DFT results

## cubic NaEuIrH6 in F-43m, No. 216
time-dependent r2SCAN results
main peak position of the TDDFT energy-loss function: 16.2 eV

## monoclinic MgTeO4 in P21/c, No. 14
r2SCAN+rVV10 results
compression modulus: 151 GPa

## orthorhombic ordered Mg0.25Cd0.25Zn0.5O in Pmn21, No. 31, (110) surface plane
r2SCAN results
surface energy: 1.08 J/m2

## SiSe in Cmc21
HSE06+D3 results
highest Γ-point phonon frequency without LO–TO splitting (HSE06): 559 1/cm
HSE06 intensity of the strongest IR band as a share of the total IR intensity: 81 %
maximum IR mode intensity calculated with HSE06: 241 km/mol per formula unit
volume-normalised total infrared band strength at the HSE06 level: 6.41 km/mol per Å³
ν (strongest IR line, HSE06): 381 1/cm

## monoclinic Y2MoO6 in C2/c, No. 15
HSE06 results
V/N: 12.7 A^3/atom
expt.: volume 12.70 Å³/atom (diffraction)

## CsK2Ho(PO4)2 in P-3m1, (0001) surface
r2SCAN results
surface energy: 0.35 J/m2

## orthorhombic LiSn2Te3 in Immm, No. 71
the Boltzmann equation for a metal (on r2SCAN's electron-phonon coupling, with PBEsol's spin-orbit correction) results
electronic mean free path ℓ at T = 300 K from r²SCAN, with any spin–orbit coupling correction included: 3.5 nm
resistivity due to electron-phonon scattering at 300 K: 82.03 μΩ·cm
line resistivity at 8 nm linewidth and 300 K (square cross-section, r2SCAN with any spin-orbit coupling correction): 75.7 μΩ·cm
r2SCAN Drude scattering time τ of electrons at 300 K, including any SOC correction: 5.5 fs
r2SCAN electrical resistivity anisotropy ratio (max/min, including any SOC correction): 2.26
lowest principal value of ρ_e-ph at 300 K from r2SCAN with any correction for spin-orbit interaction: 59.40 μΩ·cm

## tetragonal Ti2MnB2 in P4/mbm, No. 127
r2SCAN results
magnetic moment: 0.00 μ_B/atom

## Sc3SiTe2 in C2/m, (10-1) surface
r2SCAN+rVV10 results
electron work function: 3.71 eV

## A15 Zr3Sn in Pm-3n, No. 223
r2SCAN results
ρ_calc: 7.28 g/cm^3
energy above the convex hull of competing phases: 24 meV/atom
crystal binding energy relative to isolated atoms: 5.46 eV atom⁻¹
total density of states (TDOS) at E_F: 1.00 per eV per atom

## orthorhombic Ca3In2O6 in Pbam, No. 55
HSE06 results
calculated bandgap: 3.38 eV

## SrLaMnNbO6 in P21
HSE06 results
calculated direct band gap: 3.33 eV
calculated fundamental gap including spin–orbit effects: 3.33 eV